{"compound": "WMoS3Te", "space_group": "P21/m", "method": "HSE06", "calculated minimum vertical band gap [eV]": 1.667}
{"compound": "monoclinic YGa2InN4", "space_group": "No. 10", "method": "r2SCAN", "Debye temperature from elastic constants [K]": 481.3}
{"compound": "trigonal In2NP", "space_group": "No. 156", "method": "AM05", "formation energy per atom [eV per atom]": 0.09}
{"compound": "trigonal CaIn2Si2O8", "space_group": "No. 165", "method": "revPBE+D3(BJ)", "remark": "doubtful: it includes the strain energy of another functional's geometry", "formation energy per atom [eV per atom]": -2.33}
{"compound": "galena (PbS)", "method": "PBEsol", "mass per unit volume [g/cc]": 7.726, "average nearest-neighbor distance [Å]": 2.951, "cell parameter a [Å]": 5.903, "Pb-site bond length averaged over the 6 nearest neighbours [Å]": 2.951, "measured": "density = 7500 kg/m³ (cubic, 299 K), a = 5.936 Å (cubic, 299 K)"}
{"compound": "TaNb3N4", "space_group": "Pmm2", "method": "MACE-MPA-0+D3(BJ) (machine-learned potential)", "formation energy per atom [eV per atom]": -1.11}
{"compound": "tetragonal Sr2TiSnO6", "space_group": "No. 99", "system": "+2.25% biaxial strain in the (001) plane", "method": "GW (G0W0@PBEsol)", "calculated bandgap [eV]": 4.88}
{"compound": "willemite-II Si3N4", "space_group": "No. 220", "method": "PBE+D4", "remark": "doubtful: it includes the strain energy of another functional's geometry", "relative energy vs. the P31c polymorph [meV/atom]": 62.05}
{"compound": "monoclinic Os2BSb", "space_group": "No. 4", "method": "r2SCAN", "remark": "doubtful: it includes the strain energy of another functional's geometry", "formation energy per atom [eV per atom]": 0.38}
{"compound": "InGa2AlO6", "space_group": "Cm", "method": "PBE", "harmonic average of the effective mass of holes over crystal directions [m_e]": 3.056}
{"compound": "cubic NaBeAs", "space_group": "No. 216", "method": "AM05", "remark": "doubtful; without LO-TO splitting", "ω_max(Γ) [cm⁻¹]": 510}
{"compound": "tetragonal Ba2AlTaO6", "space_group": "No. 123", "system": "-2% biaxial strain in the (001) plane", "method": "PBEsol", "mean atomic volume [A^3/atom]": 12.6}
{"compound": "trigonal Ga2AlAs3", "space_group": "No. 156", "method": "PET-OMat-S (machine-learned potential)", "remark": "without LO-TO splitting", "ω_max(Γ) [cm⁻¹]": 352}
{"compound": "GaAlN2", "space_group": "P3m1", "system": "+1% biaxial strain in the (0001) plane, other dimensions held", "method": "GW (G0W0@PBE)", "calculated minimum vertical band gap [eV]": 4.010}
{"compound": "tetragonal InLiO", "space_group": "No. 123", "system": "+4.5% biaxial strain in the (110) plane, other dimensions held", "method": "rSCAN", "D(E) averaged from about 0.2 eV below to about 0.2 eV above EF [states/eV per atom]": 0.148, "strain energy per atom [meV/atom]": 30.71, "⟨σ∥⟩ (tension positive) [GPa]": 7.743}
{"compound": "orthorhombic FePI", "space_group": "No. 31", "system": "-1% uniaxial strain along [010]", "method": "revPBE", "lowest optical-branch frequency at the BZ center (negative for an imaginary mode) [cm⁻¹]": 99.57}
{"compound": "trigonal Al2NP", "space_group": "No. 156", "system": "+2% biaxial strain in the (0001) plane, other dimensions held", "method": "PET-OMat-S (machine-learned potential)", "remark": "without LO-TO splitting", "ω_max(Γ) [cm⁻¹]": 610}
{"compound": "trigonal Se", "space_group": "No. 152", "method": "LDA", "remark": "doubtful: it relaxed to a cell whose proportions differ from the given one's by over 8%", "calculated minimum vertical band gap [eV]": 0.293, "measured": "smallest direct gap = 1.95 eV (at an unstated temperature)"}
{"compound": "orthorhombic BeSiCO", "space_group": "No. 24", "method": "HSE06@PBE", "calculated bandgap [eV]": 2.39}
{"compound": "monoclinic ordered Sn0.5Si0.5O2", "space_group": "No. 5", "method": "PBE", "harmonic average of the effective mass of holes over crystal directions [m_e]": 2.035, "Voigt–Reuss–Hill shear modulus [GPa]": 15.58, "polycrystalline Young's modulus (Hill) [GPa]": 39.12, "Hill-averaged Poisson ratio": 0.256, "longitudinal sound speed in the polycrystalline material [km s⁻¹]": 3.870}
{"compound": "beta-BiI", "space_group": "C2/m", "method": "r2SCAN+D3(BJ)", "harmonic average of the effective mass of holes over crystal directions [m_e]": 0.495}
{"compound": "trigonal CsAu3AsCl", "space_group": "No. 156", "system": "on the lattice of CsAu3PCl", "method": "PBE", "remark": "without LO-TO splitting", "ω_max(Γ) [cm⁻¹]": 251}
{"compound": "orthorhombic TlPbI3", "space_group": "No. 63", "system": "+4.5% shear strain between [001] and [100]", "method": "r2SCAN", "remark": "doubtful", "harmonic average of the effective mass of holes over crystal directions [m_e]": 0.765}
{"compound": "trigonal In6SbAs5", "space_group": "No. 156", "system": "-3% uniaxial strain along [0001], other dimensions held", "method": "r2SCANh", "remark": "doubtful: the run may have ended in a false, metastable or unconverged electronic or spin state", "calculated bandgap [eV]": 0.17}